DFT results

DFT (PBEsol) gives a nanosheet of ordered Hf₀.₇₅Ti₀.₂₅S₀.₂₅Se₁.₇₅ (+4% equibiaxial in-plane strain) an electron affinity of 5.38 eV.
PBE+rVV10L predicts that PtTe in R-3m has a N(E) within ~0.2 eV of E_F of 0.477 states/eV per atom and a Fermi velocity averaged over the Fermi surface of 8.306 10⁵ m/s.
MACE-MPA-0 (machine-learned potential) gives Ru₃PtNi₃Ge₄ in P3m1 (under biaxial strain of -1.5% in the (0001) plane) an energy relative to the unstrained structure of 5.782 meV atom⁻¹ and an average in-plane normal stress (+ tensile, − compressive) of -4.252 GPa.
When unstrained H2NiO2 (P-3m1) is measured, the volume is 7.80 Å³/atom (293 K, diffraction). rev-vdW-DF2 gives brucite-type H₂NiO₂ (under biaxial strain of -0.75% in the (0001) plane) an average volume per atom of 7.5 Å^3/atom.
As measured, unstrained Ni3S2 (R32) has a = 5.738, c = 7.126 Å (X-ray powder diffraction) and a density of 5.87 g/cm³. DFT (PBE) predicts that heazlewoodite (Ni₃S₂) (under biaxial strain of +1.2% in the (11-20) plane) has a lattice constant c of 7.217 Å, a volumetric mass density of 5.834 g/cm^3, a mean distance to the closest neighbouring atom of 2.253 Å, a shortest Ni–X distance (X in the first shell) of 2.251 Å, a distance from Ni to its farthest first-shell neighbor of 2.563 Å and a (11-20) out-of-plane strain of -1.056 %.
DFT-LDA gives a nanosheet of ordered NbS₁.₅Se₀.₅ (+2.4% equibiaxial in-plane strain) a N(E) within ~0.2 eV of E_F of 0.834 states/eV per atom, an energy relative to the unstrained structure of 14.62 meV atom⁻¹ and an average in-plane stress (tensile positive) of 3.182 N/m.
DFT (PBEsol) predicts that ordered GaP₀.₂₅As₀.₂₅Sb₀.₅ in R3m has an average volume per atom of 24.9 Å^3/atom.
DFT (PBE) predicts that CePdGa6 in P4/mmm has a highest spin moment of any atom of 0.553 μB.